Simulation summary

- Pd4Ge in Cmmm, #65: DFT (r2SCAN) volume 15.8 Å3/atom
- W4ZrHf in F-43m, #216: DFT (LDA) volume 17.6 Å3/atom
- ZnMg3Te4 in Cm, #8: MACE-MPA-0 (machine-learned potential) volume 33.4 Å3/atom
- BaSr2Sc2O6 in I4/mmm: SevenNet-l3i5 (machine-learned potential) volume 16.3 Å3/atom
- AlNi2Si2Ge in P21, #4: hybrid DFT (HSE06) volume 13.3 Å3/atom
- Sn8NbTa3 in P422, #89: DFT-PBEsol volume 21.8 Å3/atom
- Cd2Mg2S3Te in R3m, #160: DFT-PBEsol volume 26.0 Å3/atom
- Sn2ZrHfS8 in P2/m, #10: r2SCAN+rVV10 volume 22.9 Å3/atom
- In2Co3O8 in C2/m, #12: hybrid DFT (HSE06) volume 10.3 Å3/atom
- Fe5O8 in C2/m: DFT-PBEsol volume 9.4 Å3/atom
- CrSCl in P3m1, #156: rVV10 volume 19.8 Å3/atom
- Cd2OSe in I-42d, #122: r2SCANh volume 21.6 Å3/atom
- Al3W in Fmmm, #69: DFT-PBEsol volume 14.9 Å3/atom
- ScSb3Se4S2 in Pm, #6: PET-OMat-S+D3(BJ) (machine-learned potential) volume 25.1 Å3/atom
- Hf3S2SeTe3 in Cm: rVV10 volume 28.1 Å3/atom
- CoCuLa2Ge4 in Pm, #6: MACE-MPA-0 (machine-learned potential) volume 20.0 Å3/atom
- AgNiSrGe in P4/nmm, #129: PET-OMat-S (machine-learned potential) volume 22.3 Å3/atom
- Cu2CaSrP2 in P-3m1, #164: r2SCAN+rVV10 volume 19.2 Å3/atom
- MoRu2Ni2 in Fmm2: SOGGA11 volume 13.3 Å3/atom
- HoKS2 in R-3m, #166: DFT-PBEsol (remark: not the ground state) volume 24.9 Å3/atom [measured: volume = 25.39 Å³/atom (303 K, diffraction)]
- RbICl6 in R-3m: AM05 volume 32.1 Å3/atom
- FeMn3Hf2 in P63/mmc, #194: r2SCAN+rVV10 volume 15.7 Å3/atom
- MgZn2Te3 in C2221: DFT (r2SCAN) volume 30.3 Å3/atom
- Sn4CuLa2 in Pm, #6: MACE-MPA-0 (machine-learned potential) volume 27.0 Å3/atom